crystal & symmetry & case & functional & result & experiment \\
\hline
GaCdAgTe3 & Cc & temperature: 300 & HSE06 hybrid DFT & HSE06 κph(300 K) along the crystallographic c axis from the Peierls–Boltzmann equation 2.08 W/mK; κL enhancement of the isotopically pure crystal over natural abundance at 300 K in HSE06 0.39 % & - \\
SnHfBa2O6 & Fm-3m & temperature: 300 & HSE06 hybrid DFT & HSE06 κph(300 K) along the crystallographic c axis from the Peierls–Boltzmann equation 8.34 W/mK & - \\
half-Heusler ZrIrAs & F-43m & temperature: 300 & HSE06 hybrid DFT & HSE06 κph(300 K) along the crystallographic c axis from the Peierls–Boltzmann equation 15.74 W/mK & - \\
Cd2HfO4 & C2/m & temperature: 300 & HSE06 hybrid DFT & HSE06 κph(300 K) along the crystallographic c axis from the Peierls–Boltzmann equation 7.43 W/mK & - \\
LuSe2 & C2/m & temperature: 300 & HSE06 hybrid DFT & HSE06 κph(300 K) along the crystallographic c axis from the Peierls–Boltzmann equation 4.70 W/mK & - \\
Al4GeSb2Te & I-42m & temperature: 300 & HSE06+D3 & HSE06 κph(300 K) along the crystallographic c axis from the Peierls–Boltzmann equation 28.84 W/mK & - \\
orthorhombic magnesium silicon nitride & - & temperature: 300 & HSE06 hybrid DFT & HSE06 κph(300 K) along the crystallographic c axis from the Peierls–Boltzmann equation 60.85 W/mK & thermal conductivity = 23 W/(m K) (polycrystal, 300 K) \\
1T-hafnium diselenide & P-3m1 & temperature: 300 & HSE06+D3 & HSE06 κph(300 K) along the crystallographic c axis from the Peierls–Boltzmann equation 3.18 W/mK & - \\
Ga2Ag2TeSe3 & C2 & temperature: 300 & HSE06 hybrid DFT & HSE06 κph(300 K) along the crystallographic c axis from the Peierls–Boltzmann equation 1.23 W/mK & - \\
Ti(CO3)2 (titanium(IV) carbonate) & Pa-3 & temperature: 300 & HSE06 hybrid DFT & HSE06 κph(300 K) along the crystallographic c axis from the Peierls–Boltzmann equation 1.40 W/mK & - \\
SnHgAg2Te4 & I-4 & temperature: 300 & HSE06 hybrid DFT & HSE06 κph(300 K) along the crystallographic c axis from the Peierls–Boltzmann equation 1.11 W/mK & - \\
CuAl3P2Se2 & P-4m2 & temperature: 300, grain: 1 & HSE06 hybrid DFT & HSE06 κph(300 K) along the crystallographic c axis from the Peierls–Boltzmann equation 4.27 W/mK & - \\
Hg2MgO3 & Cmc21 & temperature: 300 & HSE06 hybrid DFT & HSE06 κph(300 K) along the crystallographic c axis from the Peierls–Boltzmann equation 1.11 W/mK & - \\
Al4GaSb5 & I-4 & temperature: 300 & HSE06 hybrid DFT & HSE06 κph(300 K) along the crystallographic c axis from the Peierls–Boltzmann equation 39.90 W/mK & - \\
Be2ZnTe3 & Cc & temperature: 300 & HSE06 hybrid DFT & HSE06 κph(300 K) along the crystallographic c axis from the Peierls–Boltzmann equation 18.47 W/mK & - \\
In2AgSbTe2 & I-4m2 & temperature: 300 & HSE06 hybrid DFT & HSE06 κph(300 K) along the crystallographic c axis from the Peierls–Boltzmann equation 2.16 W/mK & - \\
farringtonite Mg3(PO4)2 & P21/c & temperature: 300 & HSE06 hybrid DFT & HSE06 κph(300 K) along the crystallographic c axis from the Peierls–Boltzmann equation 7.54 W/mK & - \\
Ca2Ge3O8 & C2/m & temperature: 300 & HSE06 hybrid DFT & HSE06 κph(300 K) along the crystallographic c axis from the Peierls–Boltzmann equation 9.78 W/mK & - \\
BiTaO4 & P-1 & temperature: 300 & HSE06 hybrid DFT & HSE06 κph(300 K) along the crystallographic c axis from the Peierls–Boltzmann equation 2.19 W/mK & - \\
kesterite ZnAg2GeS4 & I-4 & temperature: 300 & HSE06 hybrid DFT & HSE06 κph(300 K) along the crystallographic c axis from the Peierls–Boltzmann equation 1.03 W/mK & - \\
BaGe3O4 & P-62c & temperature: 300 & HSE06 hybrid DFT & HSE06 κph(300 K) along the crystallographic c axis from the Peierls–Boltzmann equation 12.34 W/mK & - \\
Lu2ZrO5 & C2/c & temperature: 300 & HSE06 hybrid DFT & HSE06 κph(300 K) along the crystallographic c axis from the Peierls–Boltzmann equation 5.59 W/mK & - \\
LiGaS2 & Pna21 & temperature: 300 & HSE06 hybrid DFT & HSE06 κph(300 K) along the crystallographic c axis from the Peierls–Boltzmann equation 13.53 W/mK & thermal conductivity = 10.06 W/(m K) (along c, 296.6 K, laser flash) \\
CdZn4Te5 & I-4 & temperature: 300 & HSE06 hybrid DFT & HSE06 κph(300 K) along the crystallographic c axis from the Peierls–Boltzmann equation 8.38 W/mK & - \\
zinc-blende beryllium telluride & - & temperature: 300 & HSE06 hybrid DFT & HSE06 κph(300 K) along the crystallographic c axis from the Peierls–Boltzmann equation 87.10 W/mK & - \\
YPb2SbO6 & C2/c & temperature: 300 & HSE06 hybrid DFT & HSE06 κph(300 K) along the crystallographic c axis from the Peierls–Boltzmann equation 1.54 W/mK & - \\
Y3GaO6 & Cmc21 & temperature: 300 & HSE06 hybrid DFT & HSE06 κph(300 K) along the crystallographic c axis from the Peierls–Boltzmann equation 6.17 W/mK & - \\
corundum-type titanium(III) oxide & R-3c & temperature: 300 & HSE06 hybrid DFT & HSE06 κph(300 K) along the crystallographic c axis from the Peierls–Boltzmann equation 23.66 W/mK & thermal conductivity = 4.4 W/(m K) (corundum type, 298 K, lattice part) \\
chalcopyrite magnesium silicon arsenide & - & temperature: 300 & HSE06 hybrid DFT & HSE06 κph(300 K) along the crystallographic c axis from the Peierls–Boltzmann equation 19.90 W/mK & - \\
ZrBa6O8 & Fm-3m & temperature: 300 & HSE06 hybrid DFT & HSE06 κph(300 K) along the crystallographic c axis from the Peierls–Boltzmann equation 1.67 W/mK & - \\
Zn2CdS3 & Cc & temperature: 300 & HSE06 hybrid DFT & HSE06 κph(300 K) along the crystallographic c axis from the Peierls–Boltzmann equation 12.25 W/mK & - \\
NiAs-type MgTe & P63/mmc & temperature: 300 & HSE06 hybrid DFT & HSE06 κph(300 K) along the crystallographic c axis from the Peierls–Boltzmann equation 3.28 W/mK & - \\